Simulation summary

| crystal | space group | case | method | remark | result | expt. |
|---|---|---|---|---|---|---|
| SiBiTe3 | - | Pb substituting for Bi in a sheet, 1 in 6 | HSE06 | doubtful: it includes the strain energy of another functional's geometry | substitution energy 0.38 eV | - |
| PtSbSe | Pmn21 | - | MACE-MPA-0 (machine-learned potential) | - | frequency of the lowest Γ-point optical mode (negative values denote imaginary frequencies) 56.14 cm-1 | - |
| MoWOsTe4 | P-1 | - | HSE06 | - | formation energy -0.27 eV atom⁻¹ | - |
| KLi2LaI6 | R3 | - | MACE-MPA-0 (machine-learned potential) | - | average volume per atom 40.1 Å³/atom | - |
| Sb<sub>6</sub>SeS<sub>5</sub> | P1 | - | r2SCAN+D3(BJ) | doubtful | mean density of states in a window of roughly ±0.4 eV centred on E<sub>F</sub> 0.120 states/eV per atom | - |
| BeGeN<sub>2</sub> | - | thin film exposing the (110) face, ≈7-Å-thick layer with the outermost Be substituted by Ca, indices in the ordered crystal's lattice basis | HSE06 | - | calculated direct band gap 1.987 eV | - |
| Ba<sub>3</sub>SmInS<sub>6</sub> | R-3c | Hg<sub>In</sub>, 1-in-4 replacement | PBEsol | - | lattice parameter a 11.94 Å; c 13.89 Å; avg. dopant–NN distance (6 neighbors) 2.678 Å; ΔV/V (per-atom volumes) -0.152 % | - |
| trirutile zinc tantalate | - | (100) surface plane, film 7.1 angstroms in thickness | HSE06 | - | calculated bandgap energy 4.83 eV | bulk ZnTa2O6 (Pbcn): band gap 4.36 eV |
| LaCrCl5F | I4mm | - | r2SCAN+rVV10 | doubtful: the cell and its end members may not have kept one structure | formation energy referenced to the Fm-3m phases of LaCrF<sub>6</sub> and LaCrCl<sub>6</sub> 3.106 meV/atom | - |
| Pb7S2Te5 | P-1 | In substituting for Pb (next to 3 S and 3 Te), 1 in 14 | PET-MAD-S 1.6 (machine-learned potential) | - | substitution energy 0.33 eV | - |
| Ti<sub>8</sub>Nb<sub>2</sub>C<sub>7</sub>N | Pm | pair in the middle configuration | PBEsol | - | mean density of states in a window of roughly ±0.4 eV centred on E<sub>F</sub> 0.379 states/eV per atom; energy of the pair relative to the two isolated defects 0.021 eV | - |
| Sb<sub>2</sub>SeTe<sub>2</sub> | P2<sub>1</sub>/m | isolated sheet, 1-layer slab | r2SCAN+D3(BJ) | - | calculated bandgap energy 0.99 eV | bulk Sb2SeTe2 (alloy, R-3m): band gap 0.42 eV (98 K, FTIR) |
| TiWSi | Pnma | - | r2SCAN+SOC | - | average volume per atom 15.2 Å³/atom | - |
| D03 Fe<sub>3</sub>Ge | - | Re<sub>Fe</sub> (next to 4 Fe and 4 Ge), 1-in-24 replacement | r2SCAN | - | mean density of states in a window of roughly ±0.4 eV centred on E<sub>F</sub> 0.766 states/eV per atom; spin polarisation near the Fermi level -43.32 %; total spin moment per cell 54.64 μB; largest atomic spin magnetic moment 2.771 μB | - |
| ordered ZnSe<sub>0.5</sub>Te<sub>0.5</sub> | R3m | - | PBEsol | - | average volume per atom 25.1 Å³/atom | - |
| IrCo7Ni2 | C2/m | - | r2SCAN | - | formation energy 0.02 eV atom⁻¹ | - |
| MgCu<sub>2</sub>In<sub>2</sub>S<sub>5</sub> | Cm | (010) surface plane, film 3.9 angstroms in thickness | HLE16 | - | EA 4.91 eV | - |
| tetragonal lanthanum vanadate | I4<sub>1</sub>/amd | Pd<sub>V</sub>, 1-in-6 replacement | optB88-vdW | doubtful: it includes the strain energy of another functional's geometry | substitution energy 10.68 eV | - |
| ordered Hf<sub>0.25</sub>Zr<sub>0.75</sub>S<sub>2</sub> | R-3m | isolated sheet, 2-layer | HSE12 | - | calculated bandgap energy 2.15 eV | - |
| cubic Laves phase ZrCr<sub>2</sub> | - | V<sub>Cr</sub><sup>×</sup>, 24-atom host supercell, Cr-rich regime | SevenNet-l3i5 (machine-learned potential) | - | formation energy 1.99 eV | - |
| bridgmanite (magnesium metasilicate) | Pnma | Co<sub>Mg</sub>, 1-in-8 replacement | r2SCAN+rVV10 | - | substitution energy 4.18 eV | - |
| Ni<sub>3</sub>In | P6<sub>3</sub>/mmc | Y<sub>In</sub>, 1-in-6 replacement | PBEsol | - | mean density of states in a window of roughly ±0.4 eV centred on E<sub>F</sub> 1.143 states/eV per atom; total spin moment per cell 2.465 μB; largest atomic spin magnetic moment 0.164 μB | - |
| Ir<sub>2</sub>CoNi | - | thin film exposing the (100) face, approximately 7 Å thick, with Ru on the outermost Co sites | PBEsol | - | mean density of states in a window of roughly ±0.2 eV centred on E<sub>F</sub> 1.609 states/eV per atom; spin polarisation near the Fermi level -13.86 %; largest atomic spin magnetic moment 1.067 μB | - |
| Zr<sub>5</sub>Sn<sub>3</sub>Si | P6<sub>3</sub>/mcm | V<sub>Sn</sub><sup>×</sup>, supercell size: 36 atoms | PBEsol | - | mean density of states in a window of roughly ±0.4 eV centred on E<sub>F</sub> 0.670 states/eV per atom | - |